Simulation summary

Q: What does r²SCAN+rVV10 give for a (100)-oriented surface of half-Heusler ThRhSb (outermost layer half a plane of Rh, subsurface ThSb)?
A: The E_SS − E_V (filled surface states) is 0.42 eV, the unoccupied surface-state depth (E_c − E_ss) is 0.30 eV and the direction-averaged surface stress (tensile positive) is 0.5 N/m.

Q: What does r²SCAN with HSE06 band edges give for Li on Zn's site in ZnGeAsP (Cc) (in the growth that favours it most)?
A: The formation energy (charge 0, Fermi level at VBM) is 1.02 eV and the formation energy (charge -1, Fermi level at VBM) is 1.05 eV.

Q: What does r2SCAN give for a (10-11)-oriented surface of KPO₂NH (R-3) (outermost layer O (out of O₂N), subsurface H, PNH, ON (out of O₂N) and O)?
A: The out-of-plane displacement of outer oxygen atoms (positive away from the slab centre) is -0.14 Å.

Task: estimate the r2SCAN result for stannite Cu₂CdGeSe₄ (I-42m).
Answer: calculated minimum direct band gap 0.16 eV
In experiments on it, the band gap is 1.2 eV (tetragonal stannite, single crystal, 300 K, optical absorption).

Task: estimate the r2SCAN result for a pair made of B replacing Si and Mg replacing Si in alpha-quartz SiO₂ (P3₂21) (remark: the host may rearrange around B_Si–Mg_Si(+2)).
Answer: metastable (+1/+2) defect level above the top of the valence band -0.39 eV

Task: estimate the r2SCAN result for a (101)-oriented surface of MnFe₂Ge₂ (Pmma) (outermost layer Ge, subsurface MnFe).
Answer: work function 4.47 eV

Task: estimate the r²SCAN+rVV10 result for a (001)-oriented surface of Cu₂InAlTe₄ (I-42m) (outermost layer half a plane of Cu, subsurface 2 Te, from the bulk band edges).
Answer: CBM depth below vacuum 3.99 eV

Q: What does r2SCAN give for a (100)-oriented surface of Mn₃Co₂₀B₆ (Fm-3m) (outermost layer 4 Co, subsurface 4 Co and MnCo₄B₄)?
A: The work function is 4.56 eV.

Q: What does HSE06 give for a native Al interstitial in Al₇BN₈ (Cm)?
A: The (+2/+3) defect level above the top of the valence band is 2.15 eV, the (+2/+3) defect level below the bottom of the conduction band is 2.91 eV, the (+1/+2) defect level above the top of the valence band is 3.37 eV, the (+1/+2) defect level below the bottom of the conduction band is 1.69 eV, the (0/+1) defect level above the top of the valence band is 4.21 eV and the (0/+1) defect level below the bottom of the conduction band is 0.85 eV.

Task: estimate the HSE06 result for a (001)-oriented surface of Zr(SeO₃)₂ (P2₁/c) (outermost layer Se (out of SeO), subsurface O, O (out of SeO), O, Zr, O, SeO, O, O, SeO and O, from the bulk band edges).
Answer: VBM depth below vacuum 7.47 eV

Q: What does r2SCAN give for the (011) surface of TiRuGe (Ima2) (ending in Ti over 2 Ti)?
A: The work function is 3.71 eV.

Task: estimate the HSE06 result for Y vacancy in YSc3Se6 (P21/m) (remark: further charges may be stable).
Answer: (−1/+1) defect level above the top of the valence band 0.06 eV, (−1/+1) defect level below the bottom of the conduction band 1.11 eV, (−3/−1) defect level above the top of the valence band 0.50 eV and (−3/−1) defect level below the bottom of the conduction band 0.67 eV

Task: estimate the r²SCAN+rVV10 with HSE06 band edges result for Be on Al's site in YMgAlSe4 (Imma) (in the growth that favours it most).
Answer: formation energy (charge +3, Fermi level at VBM) 1.62 eV, formation energy (charge +2, Fermi level at VBM) 1.13 eV, formation energy (charge 0, Fermi level at VBM) 1.50 eV and formation energy (charge -1, Fermi level at VBM) 1.85 eV

Q: What does r²SCAN+rVV10 give for a (101)-oriented surface of K₂SnBr₆ (P4/mnc) (outermost layer Br, subsurface KBr)?
A: The surface energy σ is 0.15 J/m^2.

Q: What does r2SCAN give for a configurationally random alloy of Ta₀.₅Ni₀.₅B (Cmcm)?
A: The formation energy is -0.39 eV atom⁻¹.

Task: estimate the r2SCAN result for a (001)-oriented surface of β-Na₂CuP₂O₇ (outermost layer half a plane of CuO₂, subsurface O, from the bulk band edges).
Answer: CBM depth below vacuum 4.49 eV

Task: estimate the r2SCAN result for the (10-10) surface of Ho2In (P63/mmc) (ending in half a plane of Ho over HoIn).
Answer: surface energy σ 1.12 J/m^2

Q: What does r²SCAN+rVV10 give for a (110)-oriented surface of Cu(NH₃)₂Br (C2/c) (outermost layer 2 H, subsurface Br, from the bulk band edges)?
A: The VBM depth below vacuum is 4.62 eV.

Q: What does r²SCAN with HSE06 band edges give for Cl replacing O in Ca₂TiO₄ (Pnma) (8d site (0.16, 0.54, 0.28))?
A: The unpaired electron count at charge +1 is 0.00, the unpaired electron count at charge 0 is 1 and the unpaired electron count at charge -1 is 0.00.

Q: What does r2SCAN give for a (11-1)-oriented surface of Sr₅Mn₂N₆ (C2/c) (outermost layer Sr (out of SrN), subsurface N (out of SrN) and Sr)?
A: The on-site magnetic moment μ of the outermost Mn atoms is 1.09 Bohr magnetons.

Task: estimate the HSE06 result for the (100) surface of CsSnI3 (P4/mbm) (ending in I over CsSnI, from the bulk band edges).
Answer: CBM depth below vacuum 3.93 eV

Task: estimate the r²SCAN with HSE06 band edges result for Sn on Sb's site in Cu3SbSe3 (Pnma) (in the growth that favours it most).
Answer: formation energy (charge 0, Fermi level at VBM) 1.07 eV and formation energy (charge -1, Fermi level at VBM) 1.10 eV

Q: What does r²SCAN+rVV10 with HSE06 band edges give for a Pd-on-Ta antisite defect in Ta₂PdS₆ (C2/m)?
A: The (−1/0) defect level above the top of the valence band is 0.14 eV and the (−1/0) defect level below the bottom of the conduction band is 0.16 eV.

Q: What does r2SCAN give for a (100)-oriented surface of Zr₄Co₂In₄Sn (P2/m) (outermost layer half a plane of Sn, subsurface In)?
A: The on-site magnetic moment μ of the outermost Co atoms is 1.10 Bohr magnetons.